Computed values

Crystal, Symmetry, System, Method, Atomic volume [Å³ per atom], measured
hexagonal HfN2Sc, "P6_3/mmc, hexagonal", -, DFT-LDA, 11.1, -
Mg2HgZn5S8, P3m1, -, HSE, 21.3, -
orthorhombic Ga2MgO4, "Cmcm, orthorhombic", -, r2SCAN+D4, 9.3, -
rhombohedral F6MnTi, "R-3, rhombohedral", -, AM05, 14.6, -
hexagonal Ba2PbSiZn2, "P-6m2, hexagonal", -, DFT-LDA, 28.0, -
GaAl3Sb4, I-42m, -, DFT-LDA, 28.2, -
rhombohedral BiSe3Si, "R-3, rhombohedral", -, r2SCAN+D3(BJ), 27.3, -
tetragonal Ag2Br3Cl2Cs3, "I4/mmm, tetragonal", -1% uniaxial strain parallel to [110], CHGNet 0.3.0 (machine-learned potential), 38.8, -
V2Nb2CN3, Amm2, -, r²SCAN, 9.9, -
orthorhombic Ba3S4Sn, "Pmm2, orthorhombic", -, HSE12s+SOC, 31.2, -
orthorhombic Ge3SiTiW, "Amm2, orthorhombic", -, PET-OMat-S (machine-learned potential), 15.3, -
LaZnP, Cmcm, -, HSE, 20.9, -
SrYAu2Cu2, P-3m1, -, r²SCAN, 22.0, -
tetragonal As4CuZr2, "P-4m2, tetragonal", +0.75% (001) biaxial strain, DFT-LDA, 17.7, -
trigonal S3SeZr2, "P3m1, trigonal", -, rev-vdW-DF2, 23.0, -
RbCdBiI6, P312, at 3 GPa, r²SCAN, 40.3, -
rock-salt TiN, Fm-3m, -, HSE, 9.3, volume = 9.51 Å³/atom (diffraction)
hexagonal CVZr2, "P-6m2, hexagonal", -, BEEF-vdW, 16.3, -
monoclinic AlHf2Si2, "C2/m, monoclinic", -, r²SCAN, 16.6, -
hexagonal S2Zr, "P6_3mc, hexagonal", -, rev-vdW-DF2, 22.8, -
YTiPdCu, F-43m, -, HSE, 18.9, -
solid hydrogen peroxide (HO), P41212, +0.8% biaxial strain in the (110) plane, r2SCAN+D3(BJ), 7.5, unstrained HO (P41212): volume = 8.24 Å³/atom (diffraction)
rhombohedral Ta4Ti, "R-3m, rhombohedral", -1.2% (0001) biaxial strain, mBEEF, 17.0, -
tetragonal Al3LaNi, "I4mm, tetragonal", -, r²SCAN, 19.2, -